Simulation summary

crystal	symmetry	system	measured	method	result
Pb5SnSe6	#123	-	-	r²SCAN	density 7.736 g/cm³; mean distance to the nearest neighbour 3.056 Å; lattice constant a 4.351 Å; lattice constant c 18.46 Å; mean distance from Se to its 6 nearest neighbours 3.077 Å
Y10BC	#10	superlattice period 1 + 1	-	r²SCAN	density 4.330 g/cm³; mean distance to the nearest neighbour 3.028 Å; lattice constant a 6.437 Å; lattice constant b 3.574 Å; lattice constant c 15.38 Å; β of the conventional cell 98.73 °
L12 PtCo3	-	-	a = 3.664 Å	PBEsol	density 13.18 g/cm³; mean distance to the nearest neighbour 2.549 Å; lattice constant a 3.605 Å; mean distance from Co to its 12 nearest neighbours 2.549 Å
Cu4Ge2TeSSe4	#8	superlattice period 1 + 1	-	r²SCAN	density 5.552 g/cm³; mean distance to the nearest neighbour 2.363 Å; lattice constant a 6.826 Å; lattice constant b 11.76 Å; lattice constant c 6.523 Å; β of the conventional cell 90.50 °
LaCuAuGaGe	#44	superlattice period 3 + 3	-	r²SCAN	density 9.168 g/cm³; mean distance to the nearest neighbour 2.682 Å; lattice constant a 4.356 Å; lattice constant b 4.356 Å; lattice constant c 31.03 Å; mean distance from Ge to its 5 nearest neighbours 2.550 Å
BaSrAu2Si2	#187	superlattice period 3 + 3	-	r²SCAN	density 7.246 g/cm³; mean distance to the nearest neighbour 2.810 Å; lattice constant a 4.308 Å; lattice constant c 28.88 Å; mean distance from Sr to its 12 nearest neighbours 3.384 Å; mean distance from Ba to its 12 nearest neighbours 3.539 Å
Nb2SnSiAs2	#115	superlattice period 1 + 1	-	r²SCAN	density 7.417 g/cm³; mean distance to the nearest neighbour 2.701 Å; lattice constant a 3.667 Å; lattice constant c 8.034 Å; mean distance from Sn to its 8 nearest neighbours 2.710 Å; mean distance from Si to its 8 nearest neighbours 2.710 Å
Au2MnRhS4	#13	superlattice period 2 + 2	-	PBEsol	density 8.143 g/cm³; mean distance to the nearest neighbour 2.297 Å; lattice constant a 6.907 Å; lattice constant b 6.888 Å; lattice constant c 5.888 Å; β of the conventional cell 98.08 °
Ti8VMo	#83	superlattice period 1 + 1	-	r²SCAN	density 5.275 g/cm³; mean distance to the nearest neighbour 2.656 Å; lattice constant a 7.207 Å; lattice constant c 3.211 Å; mean distance from Mo to its 8 nearest neighbours 2.670 Å; mean distance from V to its 8 nearest neighbours 2.642 Å
TaN	#194	-	a = 3.048, c = 4.918 Å (diffraction); TaN (hexagonal, P-62m): density = 14.1 g/cm³ (directly measured, not X-ray density)	r²SCAN	density 15.28 g/cm³; mean distance to the nearest neighbour 2.209 Å; lattice constant a 2.948 Å; lattice constant c 5.630 Å; mean distance from Ta to its 6 nearest neighbours 2.209 Å
Zr2TaBi	P4/mmm	-	-	r²SCAN	density 10.85 g/cm³; mean distance to the nearest neighbour 3.050 Å; lattice constant a 3.679 Å; lattice constant c 6.475 Å; mean distance from Bi to its 10 nearest neighbours 3.123 Å
Ni2TeSe3S3	#157	superlattice period 1 + 1	-	PBEsol	density 5.884 g/cm³; mean distance to the nearest neighbour 2.387 Å; lattice constant a 6.292 Å; lattice constant c 4.758 Å; mean distance from Se to its 2 nearest neighbours 2.438 Å; mean distance from S to its 2 nearest neighbours 2.295 Å
hexagonal Lu2O3	-	-	Lu2O3 (cubic, Ia-3): density = 9.41 g/cm³ (298 K)	PBEsol	density 10.51 g/cm³; mean distance to the nearest neighbour 2.215 Å; lattice constant a 3.563 Å; lattice constant c 5.718 Å; mean distance from Lu to its 7 nearest neighbours 2.315 Å
HfZrGe4	#38	superlattice period 1 + 1	-	r²SCAN	density 8.628 g/cm³; mean distance to the nearest neighbour 2.672 Å; lattice constant a 3.755 Å; lattice constant b 3.797 Å; lattice constant c 15.13 Å; mean distance from Hf to its 10 nearest neighbours 2.874 Å
TaCu2Pd	#59	-	-	r²SCAN	density 12.38 g/cm³; mean distance to the nearest neighbour 2.626 Å; lattice constant a 4.420 Å; lattice constant b 5.523 Å; lattice constant c 4.554 Å; mean distance from Cu to its 12 nearest neighbours 2.698 Å
TaWRh4Ni2	#38	superlattice period 1 + 1	-	r²SCAN	density 13.74 g/cm³; mean distance to the nearest neighbour 2.631 Å; lattice constant a 4.291 Å; lattice constant b 5.410 Å; lattice constant c 9.305 Å; mean distance from Ta to its 12 nearest neighbours 2.679 Å
NaCl-type HgSe	-	-	HgSe (tiemannite, F-43m): density = 8.26 g/cm³ (given as specific gravity of mineral)	r²SCAN	density 9.770 g/cm³; mean distance to the nearest neighbour 2.875 Å; lattice constant a 5.750 Å; mean distance from Hg to its 6 nearest neighbours 2.875 Å
CsNiCl3-type CsCdBr3	-	-	density = 4.77 g/cm³ (hexagonal), a = 7.68, c = 6.73 Å (RbNiCl3 type, X-ray diffraction)	HSE06	density 4.412 g/cm³; mean distance to the nearest neighbour 3.017 Å; lattice constant a 7.843 Å; lattice constant c 6.853 Å; mean distance from Cd to its 6 nearest neighbours 2.791 Å
Ta5V5Ru2	Pmma	2 + 2 superlattice	-	r²SCAN	density 12.37 g/cm³; mean distance to the nearest neighbour 2.572 Å; lattice constant a 9.453 Å; lattice constant b 4.474 Å; lattice constant c 8.642 Å; mean distance from V to its 8 nearest neighbours 2.663 Å
MnRhZn2	#123	-	-	PBEsol	density 8.983 g/cm³; mean distance to the nearest neighbour 2.652 Å; lattice constant a 3.792 Å; lattice constant c 3.709 Å; mean distance from Rh to its 12 nearest neighbours 2.662 Å
Zr2CN	#59	superlattice period 2 + 2	-	r²SCAN	density 6.873 g/cm³; mean distance to the nearest neighbour 2.306 Å; lattice constant a 3.292 Å; lattice constant b 4.641 Å; lattice constant c 6.593 Å; mean distance from N to its 6 nearest neighbours 2.338 Å
Ti4AlGaO2	P-3m1	2 + 2 superlattice	-	r²SCAN	density 5.213 g/cm³; mean distance to the nearest neighbour 2.286 Å; lattice constant a 2.899 Å; lattice constant c 28.02 Å; mean distance from Al to its 12 nearest neighbours 2.834 Å; mean distance from Ga to its 12 nearest neighbours 2.816 Å
Cd2TeSSe4	C2/m	2 + 2 superlattice	-	r²SCAN	density 5.858 g/cm³; mean distance to the nearest neighbour 2.652 Å; lattice constant a 7.553 Å; lattice constant b 3.846 Å; lattice constant c 27.34 Å; β of the conventional cell 90.97 °
Ba3Sr3Sn2O2	#166	superlattice period 2 + 2	-	r²SCAN	density 5.230 g/cm³; mean distance to the nearest neighbour 2.843 Å; lattice constant a 7.501 Å; lattice constant c 36.91 Å; mean distance from Ba to its 2 nearest neighbours 2.715 Å; mean distance from Sr to its 2 nearest neighbours 2.600 Å